Simulation summary

r²SCAN+rVV10 predicts that Zr2Ag (space group I4/mmm) has an average volume per atom of 21.1 Å³/atom. In experiments on Zr2Ag (I4/mmm), the volume is 21.08 Å³/atom (diffraction).
DFT (r2SCAN) gives sulvanite Cu3VS4 a crystal cohesive energy of 4.24 eV/atom.
DFT (r2SCAN) predicts that ferberite (iron tungstate) (space group P2/c) has an average volume per atom of 11.0 Å³/atom. Measurements on it find a volume of 11.66 Å³/atom (diffraction).
HSE06+D3 predicts that indium monotelluride-II (remark: without LO-TO splitting) has a highest phonon wavenumber at q = 0 (without LO–TO splitting) of 96 1/cm.
rev-vdW-DF2 gives tetragonal sodium borohydride (space group P42/nmc) an average volume per atom of 9.0 Å³/atom.
r²SCAN0 predicts that monoclinic nickel diphosphide has an average volume per atom of 14.6 Å³/atom. Experimentally, it has a volume of 14.59 Å³/atom (diffraction).
DFT (r2SCAN) predicts that SrMgSnSe4 (space group Fdd2) has a calculated electronic band gap of 2.42 eV. As measured, SrMgSnSe4 (orthorhombic) has a band gap of 1.8 eV.
r²SCAN+rVV10 predicts that bismuthinite (bismuth sulfide) has a compression modulus of 36 GPa. In the lab, it shows a bulk modulus of 36.6 GPa (pressure-volume equation of state).
optB88-vdW gives EuBiW2O9 (space group Pnma) a lattice parameter a of 32.736 Å, a b lattice parameter of 5.712 Å and a length of lattice vector c of 3.983 Å. In the lab, EuBiW2O9 (Pnma) shows a = 32.295, b = 5.652, c = 3.985 Å (293 K, diffraction, on the paper's own axes).
DFT (r2SCAN) gives HgCl (space group I4/mmm) a calculated electronic band gap of 2.96 eV. Experimentally, HgCl (I4/mmm) has a band gap of 3.5 eV.
DFT (r2SCAN) gives YAg (space group Pm-3m) an average volume per atom of 23.8 Å³/atom. In the lab, it shows a volume of 23.70 Å³/atom (diffraction).
revPBE+D3 gives C14 YOs2 an average volume per atom of 17.5 Å³/atom.